According to PBEsol, CaAuAlSi2 (I-4m2) has a calculated band gap of 0.00 eV.
According to optB88-vdW, Ba2MnZn2Sb2O2 (I4/mmm) has a density of states within about 0.2 eV of the Fermi level of 0.207 states/eV per atom, a spin polarisation near the Fermi level of -59.23 % and a largest spin moment on one atom of 4.237 μB.
At the LDA level, IrPtNiSi₃ (R3m) (constrained to the CoPtNiSi₃ lattice) shows a density of states within about 0.2 eV of the Fermi level of 0.439 states/eV per atom.
According to r2SCAN, CrSe$_2$ (#205) (lattice fixed to that of CrS$_2$) has a mean distance to the nearest neighbour of 2.383 Å and a mean distance from the Se site to its 4 nearest neighbours of 2.439 Å.
According to MACE-MPA-0 (machine-learned potential), N$_2$YZr (#123) (remark: without LO-TO splitting) has a highest zone-center phonon of 466 cm-1.
At the r²SCAN+rVV10 level, CoGeMnZr (#216) ((001) biaxial strain, ε = +1.5%) shows an energy relative to the unstrained cell of 7.084 meV/atom and a mean in-plane stress, positive in tension of 5.542 GPa.
At the mBEEF level, Ta3W2 (I4/mmm) shows a density of states within about 0.2 eV of the Fermi level of 0.822 states/eV per atom.
According to mBEEF, ZrSi2 (Cmcm) has a volume of 16.5 Å³/atom. As measured, it has a volume of 16.71 Å³/atom (diffraction).
At the r2SCAN level, AsMg$_5$P$_7$ (#8) (remark: doubtful) shows a mean electronic relative permittivity of 10.75 and a long-wavelength refractive index (mean over directions) of 3.278.
According to LDA, CuPbRhTi (#216) (remark: without LO-TO splitting) has a highest zone-center phonon of 187 cm-1.
At the SOGGA level, C$_3$Hf$_3$Ti$_2$W (#156) shows a volume of 14.2 Å³/atom.
At the r²SCAN+SOC level, AlNbTa (#107) shows a formation energy of -0.18 eV/atom.
According to SOGGA11, GaIn$_2$N$_3$ (#6) has a volume of 14.2 Å³/atom.
According to PET-OMAD-S+D3(BJ) (machine-learned potential), AlGa$_2$NP$_2$ (#44) has a formation energy of -0.46 eV/atom.
According to r2SCAN, In5NP2As2 (R3m) (at 3 GPa) has a volume of 23.7 Å³/atom.
According to PBEsol, double perovskite GeLa$_2$MgO$_6$ (under 20 GPa) has a lowest optical phonon at the zone centre (negative if imaginary) of 38.10 cm⁻¹.
According to OFR2, Co$_2$IrV$_3$ (#12) has a density of states within about 0.2 eV of the Fermi level of 1.114 states/eV per atom.
At the GLLB-SC level, Al$_2$As$_4$Ca$_3$ (#15) ((010) biaxial strain, ε = +1.2%) shows a calculated smallest direct gap of 2.358 eV.
At the PBEsol level, Sb$_2$V (#140) shows a volume of 19.5 Å³/atom. In the lab, it shows a volume of 20.18 Å³/atom (293 K, diffraction).
According to r2SCAN, H$_4$PdSr$_2$ (#139) (lattice fixed to that of Ba$_2$PdH$_4$) has a mean distance to the nearest neighbour of 2.158 Å and a mean distance from the Sr site to its 8 nearest neighbours of 2.736 Å.
At the HSE06 level, Na$_2$Rb$_2$Te$_4$Ti (#21) shows a calculated smallest direct gap of 2.210 eV.
According to HISS, As$_2$HfMg (#12) has a volume of 20.5 Å³/atom.
At the r²SCAN+SOC level, AuCu I (+2% [100] uniaxial strain, lateral dimensions fixed) shows a density of states within about 0.2 eV of the Fermi level of 0.279 states/eV per atom, a mean Fermi velocity of 9.775 10⁵ m/s and a uniaxial stress, positive in tension of 3.546 GPa.
At the r2SCAN level, Au$_2$Pd$_3$Zr (#65) (+2% biaxial strain in (001), no Poisson relaxation) (remark: without LO-TO splitting) shows a highest zone-center phonon of 180 cm-1.